GGA-PBEsol gives perovskite gadolinium scandate (uniaxial strain ∥ [100]: +3%, transverse dimensions constant) a largest atomic spin magnetic moment of 6.856 μ_B and a longitudinal stress in uniaxial tension (+) or compression (−) of 9.067 GPa.
HSE predicts that NbPtCu4 in F-43m (+1.6% biaxial strain in the (110) plane) has a calculated band gap of 0.0 eV.
MACE-MPA-0 (machine-learned potential) gives ScIrSn in F-43m a formation enthalpy of -0.7 eV per atom.
HSE gives MoNi in Pmma (same cell size and shape as MoPt) (remark: without LO-TO splitting) a highest-frequency Γ mode without LO–TO splitting of 162 cm-1.
r²SCAN gives KLi$_2$Ag$_2$NBr$_2$ in R-3m a formation enthalpy of -0.6 eV per atom.
GGA-PBEsol predicts that Rb$_2$K$_3$AgO$_2$Te in Pmm2 ((100) plane strained biaxially by +2%) has an atomic volume of 32 Å³/atom.
MACE-MPA-0 (machine-learned potential) gives KAlO$_2$ (potassium aluminate) in P6$_3$/mmc an atomic volume of 12 Å³/atom. Experiment gives KAlO2 (Pbca) a volume of 14.35 Å³/atom (300 K, diffraction).
PBEsol+DMFT gives fluorite-type cobalt disilicide in Fm-3m (+4.5% shear deformation between [110] and [001]) a maximum dynamically screened moment of a d shell in the paramagnetic state of 0.052 μ_B, a largest instantaneous d-shell magnetic moment of 1.272 μ_B and a mass enhancement m*/m of 1.105.
r²SCAN predicts that NaLaHfO$_4$ in P4/nmm (same cell size and shape as NaLaTiO$_4$) (remark: without LO-TO splitting) has a highest-frequency Γ mode without LO–TO splitting of 884 cm-1.
HSE12s gives LaSc2Cu in P4mm an atomic volume of 25 Å³/atom.
DFT-LDA predicts that Al$_2$NP in R3m (remark: without LO-TO splitting) has a highest-frequency Γ mode without LO–TO splitting of 658 cm-1.
rev-vdW-DF2 gives LiInSeS in I212121 a calculated smallest valence-to-conduction band gap at the same k-point of 1.712 eV.
GGA-PBEsol gives Ga$_5$N$_2$P$_2$As in Imm2 a bulk elastic modulus of 108 GPa.
HSE gives MgZr$_2$Rh$_3$ in P4/mmm (same cell size and shape as MgTi$_2$Rh$_3$) a calculated band gap of 0.0 eV.
GGA-PBEsol predicts that SrLaNi₄ in F4̄3m has a bulk elastic modulus of 103 GPa.
r²SCAN gives Cs$_2$PdF$_6$ in P-3m1 (pressurized to 5 GPa) an atomic volume of 16 Å³/atom. When Cs2PdF6 (Fm-3m) at ambient pressure is measured, the volume is 20.25 Å³/atom (diffraction).